First-principles data

When a 2D sheet of Ge2Sc2S5 is calculated with DFT-HSE06, the calculated band gap is 1.4 eV.
When cubic perovskite lead hafnium oxide is calculated with DFT-PBEsol, the mean atomic volume is 14 A^3/atom. As measured, PbHfO3 (Pbam) has a volume of 14.10 Å³/atom (100 K, diffraction).
We ran HSEsol on BaCd2CTe [P3m1] and found that its calculated band gap is 0.5 eV.
When silver(I) sulfide [P43212, #96] is calculated with MACE-MPA-0 (machine-learned potential), the mean atomic volume is 21 A^3/atom. In the lab, Ag2S (P21/c) shows a volume of 18.90 Å³/atom (diffraction).
When Ni2AuAg [C2/m, #12] (spin polarisation off) is calculated with DFT-PBE, the cell length a is 8.833 Å, the lattice parameter b is 2.767 Å, the c is 4.817 Å, the density ρ is 12.10 g/cc and the average nearest-neighbour interatomic distance is 2.686 Å.
When MgBeTe4 [P21/c, #14] is calculated with rSCAN, the calculated direct gap Eg,dir is 0.747 eV.
We ran DFT-PBEsol on Sc2InN3 [P-3m1, #164] and found that its calculated band gap is 0.4 eV.
We ran DFT-PBEsol on Pt5TlSi [P4/mmm, #123] (+2.25% (001) biaxial strain, out-of-plane dimension fixed) and found that its average nearest-neighbour interatomic distance is 2.589 Å, its shortest Si–X distance (X in the first shell) is 2.480 Å and its largest Si–ligand distance in the first coordination shell is 2.480 Å.
When cadmium metastannate [R32, #155] ((0001) biaxial strain, ε = +1.5%) is calculated with DFT-PBEsol, the cell length a is 5.650 Å, the c is 14.19 Å, the density ρ is 7.090 g/cc, the average nearest-neighbour interatomic distance is 2.122 Å, the shortest Cd–X distance (X in the first shell) is 2.208 Å and the largest Cd–ligand distance in the first coordination shell is 2.487 Å. Experimentally, unstrained CdSnO3 (perovskite type, Pnma) has a density of 7.615 g/cm³ (X-ray cell volume).
When Li4TeSeO8 [Amm2, #38] (+3% (001) biaxial strain, out-of-plane dimension fixed) is calculated with DFT-PBEsol (remark: doubtful), the directionally averaged hole effective mass (harmonic mean) is 2.961 m₀.
When a 2D sheet of ordered W0.5Mo0.5Te2 is calculated with DFT-PBEsol, the average in-plane Young's modulus Y2D is 91.68 N/m.
When Hg [P6/mmm] (-0.8% uniaxial strain along [0001]) is calculated with PBE+D3, the average Fermi velocity is 10.46 10⁵ m/s.
When FeTe [P63/mmc] (on the lattice of MnTe) is calculated with DFT-PBE, the electronic density of states near the Fermi level (within about 0.2 eV) is 1.579 states/eV per atom and the highest spin moment of any atom is 3.005 μ_B. Experimentally, unstrained FeTe (P4/nmm) has an ordered moment of 2 μB (for Fe, approximate value, slight excess Fe, neutron diffraction).
We ran MACE-MPA-0 (machine-learned potential) on ordered YIn0.5Ga2.5 [I4/mmm, #139] (remark: without LO-TO splitting) and found that its highest-frequency Γ mode without LO–TO splitting is 198 cm⁻¹.
When ilmenite magnesium metastannate is calculated with DFT-PBE, the calculated direct gap Eg,dir is 3.005 eV.
We ran DFT-r2SCAN on Pb2HgSn2Te5 [P4mm, #99] ((001) biaxial strain, ε = +2%) and found that its mean atomic volume is 33 A^3/atom.
When ordered Ge0.5Sn0.5PbC [Imm2, #44] is calculated with DFT-PBEsol, the calculated band gap is 0.0 eV.
When Li4InVO6 [Cm] is calculated with LAK (remark: doubtful: it includes the strain energy of another functional's geometry), the ΔHf is -2.3 eV atom⁻¹.
We ran DFT-PBE on ordered Hf0.5Zr0.5O2 [Pc, #7] and found that its density ρ is 7.795 g/cc, its average nearest-neighbour interatomic distance is 2.087 Å, its cell length a is 5.166 Å, its lattice parameter b is 5.217 Å, its c is 5.351 Å and its angle β between the conventional lattice vectors a and c is 99.66 deg.
We ran DFT-PBEsol on Hf2Ni [I4/mcm, #140] and found that its mean atomic volume is 17 A^3/atom. In the lab, Hf2Ni (I4/mcm) shows a volume of 17.95 Å³/atom (diffraction).
We ran DFT-r2SCAN on HgZn2SeTe2 [P3m1, #156] (+4.5% (10-10) biaxial strain, out-of-plane dimension fixed) and found that its average nearest-neighbour interatomic distance is 2.642 Å, its shortest Hg–X distance (X in the first shell) is 2.731 Å and its largest Hg–ligand distance in the first coordination shell is 2.925 Å.
When AgAuB4C4 [P2/m, #10] is calculated with rSCAN, the calculated band gap is 0.0 eV.
We ran PET-MAD-S 1.6 (machine-learned potential) on Na2In2GeS6 [Cc] (-1.6% uniaxial strain along [001]) and found that its elastic strain energy is 0.806 meV per atom and its uniaxial stress (+ tensile, − compressive) is -0.616 GPa.
We ran PW91 on WMo [Cmmm] (+0.75% biaxial strain in the (010) plane) (remark: doubtful) and found that its elastic strain energy is 2.468 meV per atom.